formula	space group	case	functional	remark	result	expt.
HfZrSnSiO8	Pmmm, No. 47	+6.75% shear strain between [010] and [100]	PBEsol	-	calculated smallest direct gap 1.605 eV	-
MgLa2WO6	R-3, No. 148	-	r2SCAN	-	calculated band gap 0.28 eV	-
NaLiAl2S4	C222_1, No. 20	-	MACE-MPA-0 (machine-learned potential)	-	formation energy -1.22 eV per atom	-
SnReS4	Imma, No. 74	-	MACE-MPA-0 (machine-learned potential)	-	formation energy -0.31 eV per atom	-
SnSSe	C2/m, No. 12	+1% uniaxial strain along [010], other dimensions held	PBE+D3(BJ)	-	calculated band gap 0.65 eV	SnSSe (alloy, P-3m1): band gap = 1.59 eV (nanostructure, diffuse reflectance)
GeC	Cm, No. 8	-	GFN1-xTB (tight binding)	-	density of states within about 0.2 eV of the Fermi level 0.170 states/eV per atom	-
Nb2B	P-3m1, No. 164	-	PBEsol	-	resistivity times mean free path, ρλ (in the basal plane) 8.446 10⁻¹⁶ Ω m²; resistivity times mean free path, ρλ (along c) 14.19 10⁻¹⁶ Ω m²	-
WZrS2Te2	P-6m2, No. 187	on the lattice of WMoS2Te2	LDA	-	calculated band gap 0.00 eV	-
WMoS4	P-6m2, No. 187	+1% uniaxial strain along [11-20]	PBE+D3(BJ)	-	volume 17.5 Å³ per atom	-
SnSi2CGe2	Imm2, No. 44	+1.2% biaxial strain in the (010) plane	PBE	-	volume 20.0 Å³ per atom	-
BaSrSb4O12	P2/m, No. 10	-	MACE-MPA-0 (machine-learned potential)	-	volume 15.7 Å³ per atom	-
AgIn2	I4/mcm, No. 140	on the lattice of NiIn2	PBE	doubtful	density of states within about 0.2 eV of the Fermi level 0.354 states/eV per atom	-
wurtzite MgO	P6_3mc, No. 186	-	rVV10	-	volume 12.1 Å³ per atom	MgO (Fm-3m): volume = 9.44 Å³/atom (diffraction)
VZrS4	P-3m1, No. 164	on the lattice of HfZrS4	PBE+D3(BJ)	-	net magnetic moment 0.18 μB per atom	-
Ni2Cu3	C2/m, No. 12	-4.5% biaxial strain in the (001) plane	LDA	-	energy relative to the unstrained cell 46.74 meV/atom; mean in-plane stress, positive in tension -16.43 GPa	-
cubic perovskite PbSnO3	-	-	optB88-vdW	-	bulk modulus 157 GPa	-